Simulation summary

crystal; space group; case; theory; atomic volume [Å³/atom]; lab value
Bi2SnS4; P63mc; -; r2SCAN+rVV10; 25.7; -
Mg6Rh3Sn; P4/mmm; -; GGA-PBEsol; 17.4; -
Mn3Ni2Zn; P-3m1; -; r²SCAN; 12.9; -
La5Rh3; I-4; -; r²SCAN; 28.5; -
YC; I41/amd; -; r²SCAN; 19.9; -
Hg3S2O7; C2/c; no spin; rev-vdW-DF2; 16.9; -
PtS2; R-3m; -; r2SCAN+rVV10; 19.9; PtS2 (P-3m1): volume 18.26 Å³/atom (diffraction)
TiMo2C3; P-6m2; -; r²SCAN; 10.2; -
Sr2SiO4; Pnma; -; r²SCAN; 16.0; -
WO; Cccm; -; r2SCAN+U; 14.4; -
CoBe8Ga; R3m; -; GGA-PBEsol; 8.7; -
CuZnO2; C2; -; r2SCAN+U; 9.8; -
Hf3Ti2SnB8; P-6m2; -; r²SCAN; 10.9; -
MgAl2Zr7N11; Cm; -; r²SCAN; 12.1; -
HfVO4; C2/m; -; r2SCAN+U; 13.0; -
LaThSbS; R3m; -; rev-vdW-DF2; 28.3; -
CdZn3In4; I4/mmm; -; r2SCAN+rVV10; 20.8; -
NaBiSe2; R-3m; -; r2SCAN+rVV10; 26.4; -
K6AlO3; P-1; -; r²SCAN; 36.2; -
Sc(C2H3O2)(OCN)F; P1; -; HSE; 14.0; -
Cu3In7; Im-3m; -; r²SCAN; 20.9; -
WMoTe4; Cm; -; r²SCAN; 27.3; -
CsTa3Te3; P63/m; -; r²SCAN; 32.2; -
CsCu2VTe4; C2; -; r2SCAN+rVV10; 30.5; -
La2YTa3O12; C2/c; -; HSEsol; 12.9; -
VW3Se5S3; R3m; -; r2SCAN+rVV10; 19.4; -
BaPrCuS3; Cmcm; -; r2SCAN+rVV10; 24.4; -
ScHf2ZrC3N; R3m; -; r²SCAN; 12.4; -
CsLiYTe3; Cmcm; -; optB86b-vdW; 34.7; -
LaMg3Pd2; P6/mmm; -; r²SCAN; 21.3; -
NdAsO3; P21/m; -; r2SCAN+rVV10; 13.4; -
TlGeTaO5; Pnma; -; r²SCAN; 14.1; -